First-principles data

CdHgS<sub>2</sub>Se<sub>2</sub>Zn<sub>2</sub> in P3m1 (3/3 SL) was studied in DFT (LDA), where its average electron effective mass equals 0.06 mₑ.

BaBrCuO<sub>2</sub>Sr in R3m (1/1 SL) was studied in PBE+D3(BJ), where its average electron effective mass equals 1.00 mₑ.

Cu<sub>2</sub>GaInO<sub>4</sub> in P-3m1 (1/1 SL) was studied in DFT (LDA), where its average electron effective mass equals 0.46 mₑ.

KNaLi2Te2 in Pmma (1 + 1 superlattice) was studied in DFT-PBEsol, where its average electron effective mass equals 0.24 mₑ.

Within DFT-PBE, AsGeMgP in P-4 (2/2 SL) is found to have an average electron effective mass of 0.09 mₑ.

CdHg2Zn3Se3S3 in Cm (1 + 1 superlattice) was studied in DFT-r2SCAN, where its average electron effective mass equals 0.08 mₑ.

CdPb<sub>3</sub>Se<sub>4</sub> in R-3m was studied in DFT-PBEsol, where its average electron effective mass equals 0.12 mₑ.

zinc-blende GaP in F-43m was studied in PBE+D3 (remark: doubtful), where its average electron effective mass equals 0.19 mₑ. As measured, GaP (F-43m) has an electron mass of 0.25 m_e (n-type, cyclotron mass, B along [100], pulsed-field cyclotron resonance).

CuAu-type Ga<sub>0.5</sub>In<sub>0.5</sub>P was studied in MS2, where its average electron effective mass equals 0.10 mₑ. In the lab, Ga0.5In0.5P (alloy, F-43m) shows an electron mass of 0.092 m_e (film, optically detected cyclotron resonance).

InN<sub>3</sub>SiZn in Cc was studied in DFT-PBEsol, where its average electron effective mass equals 0.23 mₑ.

ferroelectric LiNbO3 in R3c was studied in DFT-r2SCAN (remark: doubtful), where its average electron effective mass equals 1.47 mₑ.

Within revPBE, Al<sub>2</sub>GaInO<sub>6</sub> in Pm (2/2 SL) is found to have an average electron effective mass of 0.28 mₑ.